DFT results

Formula, Space group, System, Method, Remark, Result, measured
TiNb5Mn9Sn5, I-4, -, DFT (r2SCAN), -, theoretical electronic band gap 0.00 eV, -
SrCoSc2S6, Cm, -, DFT (r2SCAN), the magnetic order is undecided, magnetization M 0.00 Bohr magnetons per atom, -
Fe2SbTe, P-6m2, -, DFT (r2SCAN), -, E_f 0.10 eV per atom, -
HgGa6GeAs8, F-43m, -, r²SCAN with spin-orbit coupling, -, "signed inversion gap at the r2SCAN level (positive if normal, negative if inverted) -0.84 eV", -
LiAg3Se2, P-3m1, -, HSE06 with spin-orbit coupling, -, "HSE06 band gap including spin–orbit coupling 0.00 eV; E_inv (HSE06, negative for inverted bands) -0.05 eV", -
BaSb2F12, P-1, -, r²SCAN+rVV10, -, density 4.86 g/cm3; E_hull (compound itself excluded from the hull) -52 meV per atom; E_coh 4.17 eV per atom, -
Mg5P2Te2, Pbam, -, r²SCAN+rVV10, -, magnetization M 0.00 Bohr magnetons per atom, -
FeSeF7, P21/c, -, r²SCAN+U+rVV10, -, density 3.63 g/cm3; E_hull (compound itself excluded from the hull) 26 meV per atom, -
NbCrSn4, F222, -, DFT (r2SCAN), -, largest atomic magnetic moment 3.19 μB; saturation magnetic polarisation Js 0.00 T; spin polarization ratio at the Fermi energy (absolute value) 0.00 %; magnetic energy difference ΔE = E_other − EFM (lowest-energy other order) -25 meV per magnetic atom, -
Cu12Mo3O16(SO4)5, Pm, -, r²SCAN+U, -, bulk modulus 78 GPa, -
Hf2VO6, P42/mnm, "double counting: following, bands: pbesol, kelvin: 600", PBEsol+DMFT at 600 K, -, "proportion of states on the magnetic ions at the poorer edge of the DMFT band gap, defined as 0 if the gap is absent or set by a broad band 81 %", -
Ba2Fe3O6(O2), C2, (11-1) surface, r²SCAN+U, may be polar, E_surf 0.76 J m⁻², -
NbVMn6, P4/mmm, -, DFT (r2SCAN), -, shear modulus of elasticity 63 GPa; E-modulus 153 GPa, -
Sb2Po2Te, P-3m1, -, r²SCAN+rVV10, -, magnetization M 0.00 Bohr magnetons per atom, -
AuSbF2, C2, -, r²SCAN+rVV10, -, density 8.46 g/cm3; E_hull (compound itself excluded from the hull) 57 meV per atom; E_coh 3.72 eV per atom; total DOS at the Fermi energy 0.12 per eV per atom, -
Zn3Sb2P4, P21/c, -, r²SCAN+rVV10, -, E_f -0.17 eV per atom, -
Cu2ZnAs2, P42/nmc, -, r²SCAN+rVV10, -, mean atomic volume 17.6 A^3/atom, -
Ti2Fe3Si, P63/mmc, "double counting: fixed, bands: pbesol, kelvin: 600", "PBEsol+DMFT at 600 K with a fixed double counting, paramagnetic", -, PM-state E_gap (DMFT) 0.0 eV; DFT+DMFT mass enhancement factor 2.22; coefficient of the T-linear electronic heat capacity per formula unit in DMFT 79.7 mJ/(mol K²); largest long-lived local moment along one axis in paramagnetic DMFT 0.89 μB; max. local √⟨m_z²⟩ (DMFT) 1.94 μB, -
W4Fe2Ge, I4/mmm, -, DFT (r2SCAN), -, mean atomic volume 14.6 A^3/atom, -
half-Heusler FeTiTe, -, -, hybrid DFT (HSE06), -, theoretical electronic band gap 2.03 eV, -
YNi2C2, Pm, -, DFT (r2SCAN), the magnetic order is undecided, largest atomic magnetic moment 0.91 μB; saturation magnetic polarisation Js 0.12 T; spin polarization ratio at the Fermi energy (absolute value) 36 %; magnetic energy difference ΔE = E_other − EFM (lowest-energy other order) 0.0 meV per magnetic atom, -
Ti2Nb3C, P-1, -, DFT (r2SCAN), -, E_hull (compound itself excluded from the hull) 22 meV per atom; total DOS at the Fermi energy 0.95 per eV per atom, -
In2S3, R3m, -, r²SCAN+rVV10, -, mean atomic volume 23.9 A^3/atom, In2S3 (R-3c): volume 21.83 Å³/atom (diffraction)
Zr2GeO2, P-1, -, DFT (r2SCAN), -, mean atomic volume 15.7 A^3/atom, -
FeVO3, C2/m, -, DFT (r2SCAN), -, density 5.04 g/cm3; E_hull (compound itself excluded from the hull) 43 meV per atom; E_coh 5.72 eV per atom, -
Nb2Fe, I4/mmm, -, DFT (r2SCAN), -, mean atomic volume 16.0 A^3/atom, -
FeRhAl2, P4/mmm, -, r²SCAN+DMFT at 600 K with a fixed double counting, -, "proportion of states on the magnetic ions at the poorer edge of the DMFT band gap, defined as 0 if the gap is absent or set by a broad band 0.00 %", -
BaSr3Pt5, Pbcm, -, DFT (r2SCAN), -, mean atomic volume 25.7 A^3/atom, -
Gd2Ni2O5, Pnma, -, r²SCAN+U, -, saturation magnetic polarisation Js 0.00 T; magnetic energy difference ΔE = E_other − EFM (lowest-energy other order) -21 meV per magnetic atom, -
Ta2MnIr3GaGe2, P3m1, -, DFT (r2SCAN), -, density 12.68 g/cm3; E_hull (compound itself excluded from the hull) 94 meV per atom; E_coh 6.21 eV per atom; total DOS at the Fermi energy 0.41 per eV per atom, -
SrCoO2F, Pna21, -, r²SCAN+U, -, largest atomic magnetic moment 2.84 μB; saturation magnetic polarisation Js 0.00 T, -
Na2MnCr2Se6, C2/m, -, DFT (r2SCAN), the magnetic order is undecided, magnetization M 0.82 Bohr magnetons per atom, -